DFT results

Compound  Space group  Case  Functional  Remark  Result  lab value
PbIrPAs  P3m1  +2% biaxial strain in the (0001) plane  DFT (r2SCAN)  -  (0001) out-of-plane strain -1.402 %  -
Bi$_{2}$IBr  #8  -  PBE+D3(BJ)  -  hole effective mass (harmonic mean over directions) 0.514 m_0  -
CsRbMgSe$_{2}$  #115  -  DFT (r2SCAN)  -  calculated energy band gap 1.84 eV  -
fcc Ru  -  -  DFT (PBEsol)  -  DOS near E$_{F}$ (about ±0.2 eV) 1.098 states/eV per atom; avg. Fermi velocity v$_{F}$ 6.678 10⁵ m/s  -
GaAl$_{2}$P$_{3}$  #8  under uniaxial strain of +4.5% in the [001] direction  PBE0@PBE  -  calculated direct gap E$_{g}$,dir 3.107 eV  -
In2GaAl2N5  Cm  -  PET-MAD-S 1.6 (machine-learned potential)  without LO-TO splitting  highest phonon wavenumber at q = 0 (without LO–TO splitting) 747 1/cm  -
CdZnS$_{2}$  #186  biaxial ε$_{∥}$ = -1%, (10$\bar{1}$0) plane  MACE-MPA-0+D3(BJ) (machine-learned potential)  -  atomic volume 22.1 A^3/atom  -
Ru$_{3}$AuAlB$_{7}$  #6  biaxial ε$_{∥}$ = +2%, (001) plane  PET-MAD-S 1.6 (machine-learned potential)  -  atomic volume 10.3 A^3/atom  -
Zr3Se2S4  P-1  +0.5% biaxial strain in the (001) plane  HSE06@PBE  -  calculated energy band gap 1.63 eV  -
TiTa  #221  -  DFT (PBE)  doubtful: it includes the strain energy of another functional's geometry  energy relative to the P$\bar{6}$m2 phase -33.29 meV atom⁻¹  -
In2TeSe  -  sheet  PET-OMat-S (machine-learned potential)  without LO-TO splitting  highest phonon wavenumber at q = 0 (without LO–TO splitting) 202 1/cm  -
ZrSiO$_{4}$  #12  -  hybrid DFT (HSE06)  -  calculated direct gap E$_{g}$,dir 6.085 eV  -
ZnTe  #186  -  DFT (PBE)  doubtful  mean electronic dielectric constant ε$_{∞}$ 8.926; polarization-averaged long-wavelength refractive index 2.988  ZnTe (sphalerite, F-43m): electronic permittivity 7.28; ZnTe (zincblende, F-43m): refractive index 2.8 (at 1030 nm)
ThPt$_{2}$Si$_{2}$  #139  -3.6% biaxial strain in (100), no Poisson relaxation  DFT (PBEsol)  -  softest optical mode frequency at q = 0 (negative if unstable) 58.70 1/cm  -
RhNiAl$_{2}$  #12  -  DFT (PBEsol)  -  D$_{calc}$ 6.869 g cm⁻³; mean NN distance 2.502 angstrom; cell length a 8.002 angstrom; unit-cell parameter b 2.835 angstrom; unit-cell parameter c 4.715 angstrom; conventional-cell β 103.0 °  -
BaHg  Pm-3m  +2% biaxial strain in the (001) plane  DFT (r2SCAN)  -  atomic volume 36.9 A^3/atom  -
MoWS$_{4}$  #187  -  GW (G₀W₀@PBE)  -  calculated energy band gap 1.38 eV  MoWS4 (alloy, P63/mmc): band gap 1.4 eV (photoluminescence at ambient conditions)
LuW$_{6}$Sn$_{6}$  #191  -  PET-OMat-S (machine-learned potential)  -  Voigt–Reuss–Hill shear modulus 67.54 GPa; Young's modulus E in the Hill approximation 176.5 GPa; elastic stiffness coefficient c$_{11}$ 262.6 GPa; elastic stiffness coefficient c$_{12}$ 118.4 GPa; elastic stiffness coefficient c$_{13}$ 77.57 GPa; elastic stiffness coefficient c$_{33}$ 296.9 GPa  -
Ni2GeSi  P21/m  -  optB86b-vdW  -  DOS near E$_{F}$ (about ±0.2 eV) 0.281 states/eV per atom  -
CrCS  #31  biaxial ε$_{∥}$ = +1.6%, (001) plane  DFT (LDA)  -  atomic volume 10.8 A^3/atom  -
TaRh$_{2}$CuAl$_{8}$  #65  -  DFT (r2SCAN)  -  DOS near E$_{F}$ (about ±0.4 eV) 0.372 states/eV per atom  -
Mo  -  -  DFT (PBE)  -  atomic volume 15.8 A^3/atom  volume 15.57 Å³/atom (diffraction)
CsCl-type LiAg  #221  -  DFT (r2SCAN)  -  atomic volume 15.6 A^3/atom  volume 15.90 Å³/atom (diffraction)
Co$_{2}$HfGe$_{2}$  #57  -  DFT (PBE)  -  enthalpy of formation -0.45 eV per atom  -
Ti$_{2}$N$_{2}$FBr  -  atomically thin sheet, strained +1.5% along both in-plane axes  PET-OMat-S (machine-learned potential)  -  softest optical mode frequency at q = 0 (negative if unstable) -138.7 1/cm  -
In$_{4}$PAs$_{3}$  #65  -  DFT (LDA)  -  atomic volume 21.6 A^3/atom  -
SnSi$_{7}$C$_{8}$  #156  -  DFT (r2SCAN)  -  cell length a 3.138 angstrom; unit-cell parameter c 20.64 angstrom; D$_{calc}$ 3.880 g cm⁻³; mean NN distance 1.895 angstrom; minimum first-shell coordination distance d$_{min}$ of C 1.839 angstrom; distance from C to its farthest first-shell neighbor 2.041 angstrom  -
BaSrTi$_{2}$O$_{6}$  #38  biaxial ε$_{∥}$ = +1%, (001) plane  DFT (PBEsol)  -  E$_{strained}$ − E$_{unstrained}$ 2.532 meV atom⁻¹; mean in-plane normal stress in the tension-positive convention 3.524 GPa  -
B$_{2}$NP  #187  -  DFT (LDA)  -  Voigt–Reuss–Hill shear modulus 52.48 GPa; Young's modulus E in the Hill approximation 133.5 GPa; elastic stiffness coefficient c$_{11}$ 483.6 GPa; elastic stiffness coefficient c$_{12}$ 223.1 GPa; elastic stiffness coefficient c$_{13}$ 4.29 GPa  -
HfVO$_{4}$  #115  -  LAK  doubtful: it includes the strain energy of another functional's geometry  enthalpy of formation -3.16 eV per atom  -
Cs2AgSbBr6 double perovskite  Fm-3m  -2% biaxial strain in the (001) plane  DFT (r2SCAN)  -  E$_{strained}$ − E$_{unstrained}$ 4.810 meV atom⁻¹; mean in-plane normal stress in the tension-positive convention -1.119 GPa  -
Cs2HfI6  Fm-3m  +3% biaxial strain in the (110) plane, other dimensions held  DFT (PBEsol)  -  E$_{strained}$ − E$_{unstrained}$ 5.339 meV atom⁻¹; mean in-plane normal stress in the tension-positive convention 0.596 GPa  -